Simulation summary

- Zr$_4$CO (space group Pnc2, no. 30), neutral vacancy on the Zr sublattice ($\mathrm{V_{Zr}}$) (next to 1 C and 2 O), 24-atom supercell: PBEsol average DOS within approximately ±0.4 eV of the Fermi level 0.753 states/eV per atom
- ZrO$_2$ (space group P4$_2$/nmc, no. 137): TASK calculated maximum bandgap in the neighbourhood of the Fermi energy 5.224 eV, calculated HOMO-LUMO gap 5.224 eV [measured: band gap = 5.78 eV (tetragonal, direct)]
- ScNiAl (space group P31m, no. 157), neutral vacancy on the Ni sublattice ($\mathrm{V_{Ni}}$) (9-fold site), 27 atoms per supercell, pure elements as reference: r²SCAN+rVV10 formation enthalpy 1.51 eV
- LiAlPb2O6 (space group R3), neutral O interstitial, 40-atom cell: r²SCAN maximum host-atom displacement Δr$_{max}$ 0.873 Å
- Ga$_8$Se$_3$S$_5$ (space group P1, no. 1), neutral vacancy on the Se sublattice ($\mathrm{V_{Se}}$) (site 1 of 3), 32-atom supercell: HSE06+D3(BJ) calculated maximum bandgap in the neighbourhood of the Fermi energy 0.976 eV, calculated HOMO-LUMO gap 0.976 eV
- TiHfCN (space group P4/mmm), (110) surface, 6.6 Å film: PBEsol vacuum work function 3.16 eV
- heterogenite-3R (HCoO$_2$), (11$\bar{2}$0) surface plane, 11.4-Å-thick slab: r²SCAN EA 4.96 eV
- Ta11Nb (space group Cmmm), Pb substituting for Ta (site 2 of 5), 4.55% Pb: r²SCAN a 4.692 Å, b lattice parameter 14.10 Å, lattice parameter c 6.638 Å, average of the 8 shortest interatomic distances from the doping site 3.000 Å, volumetric strain based on volume per atom 1.347 %
- ScZnGa$_5$ (space group P4/mmm, no. 123), neutral vacancy on the Zn sublattice ($\mathrm{V_{Zn}}$), 28-atom supercell: HSEsol average DOS within approximately ±0.4 eV of the Fermi level 0.299 states/eV per atom
- Ni$_3$B (110) (space group I$\bar{4}$, no. 82), 11.8-Å-thick slab: HSE06 calculated bandgap energy 0.00 eV [measured: bulk Ni3B (Pnma): band gap = 0 eV (a metal, no gap)]
- Hg$_2$Zn$_3$Se$_2$Te$_3$ (space group R3m, no. 160): BEEF-vdW (remark: doubtful: it includes the strain energy of another functional's geometry) formation energy from the elements -0.32 eV per atom
- Y$_8$Al (space group I4/mmm, no. 139): r²SCAN average DOS within approximately ±0.2 eV of the Fermi level 1.565 states/eV per atom
- NaCl-type NpS (001), 8.1-Å-thick slab: r²SCAN average DOS within approximately ±0.2 eV of the Fermi level 0.800 states/eV per atom, spin polarization around the Fermi energy 52.85 %, largest local magnetic moment (spin contribution) 3.684 Bohr magnetons
- YRh$_2$Sn (space group P4/mmm, no. 123), substitutional Sb on the Sn site ($\mathrm{Sb_{Sn}}$), sublattice concentration 1/8: r²SCAN ΔE$_{sub}$ 0.25 eV
- TbMn$_2$Si$_2$ (space group I4/mmm, no. 139): vdW-DF2 (remark: not the ground state) average DOS within approximately ±0.4 eV of the Fermi level 1.318 states/eV per atom, spin polarization around the Fermi energy -50.79 %, largest local magnetic moment (spin contribution) 5.708 Bohr magnetons [measured: ordered moment = 8.9 μB (for Tb, at 4.2 K, by neutron diffraction, on a powder)]
- SrTeO$_4$ (space group P2/c, no. 13): PBEsol average volume per atom 14.5 Å3/atom [measured: SrTeO4 (Pbcn): volume = 15.40 Å³/atom (295 K, diffraction)]
- BaIr$_2$Sn$_2$ (100) (space group P4/nmm, no. 129), 9.1-Å-thick slab: rev-vdW-DF2 vacuum work function 3.80 eV
- La$_2$MoO$_6$ (space group I4$_1$/acd, no. 142): GW (G0W0@PBEsol) calculated maximum bandgap in the neighbourhood of the Fermi energy 4.633 eV, calculated HOMO-LUMO gap 4.633 eV [measured: optical gap = 3.65 eV (at an unstated temperature, by reflection spectroscopy, on a powder)]
- Mg$_2$Ir$_2$Si (space group P4/mbm, no. 127): r²SCAN average DOS within approximately ±0.2 eV of the Fermi level 0.426 states/eV per atom
- NbCr2Se6, neutral Se vacancy (next to 2 Cr and 1 Nb) in a sheet, 27-atom cell: r²SCAN (remark: doubtful: the result may have an error that comes from the set-up or the analysis) vacuum work function 5.28 eV
- Cd$_5$S$_4$Te (100) (space group I$\bar{4}$m2, no. 119), 8.5-Å-thick slab: HSE12 VBM depth below vacuum 5.89 eV
- ZrIr$_6$Al$_5$ (space group Cmmm, no. 65): r²SCAN a 4.182 Å, b lattice parameter 12.57 Å, lattice parameter c 6.525 Å, density 13.36 g/cm3, ⟨d$_{NN}$⟩ 2.606 Å, smallest interatomic separation 2.586 Å
- BaRh$_2$F$_{12}$ (space group P$\bar{1}$, no. 2): r²SCAN+D3(BJ) average volume per atom 13.7 Å3/atom
- AgNi$_2$AsO$_6$ (space group R3, no. 146), neutral interstitial As ($\mathrm{As_{i}}$), 40 atoms per supercell, pure elements as reference: PBEsol (remark: doubtful: the cell isn't fully relaxed) formation enthalpy -0.05 eV